First-principles data

crystal	symmetry	case	expt.	theory	remark	top zone-centre optical mode [cm⁻¹]
Ga1 In1 Li2 Se4	I-4, no. 82	lattice fixed to that of Li2InGaS4	-	MACE-MPA-0 (machine-learned potential)	without LO-TO splitting	488
As1 Cu1 Zn1	P63mc, no. 186	(11-20) in-plane biaxial strain of +0.8%	-	HSE	without LO-TO splitting	227
Cl1 H1 In1	I4/mmm, no. 139	external pressure of 6 GPa	-	HSE	doubtful: two programs disagree under PBEsol; without LO-TO splitting	4303
C40 VSi2	P6222, no. 180	under biaxial strain of +2% in the (11-20) plane, other dimensions fixed	-	MACE-MPA-0 (machine-learned potential)	without LO-TO splitting	361
Mg2FeH6	Fm-3m	at 10 GPa	Mg2FeH6 (Fm-3m) at ambient pressure: highest zone-centre phonon = 1873 cm⁻¹ (Raman and inelastic neutron scattering)	GGA-PBEsol	without LO-TO splitting	1996
Nb1 Ni2 Ti1 Zn2	P-3m1, no. 164	-	-	PET-OMat-S (machine-learned potential)	without LO-TO splitting	314
Nb2 Pd3	Immm, no. 71	-1.5% uniaxial strain parallel to [010]	-	GGA-PBEsol	without LO-TO splitting	216
Ag1 Na1 Se4 Y2	P2/m, no. 10	-	-	r²SCAN	without LO-TO splitting	218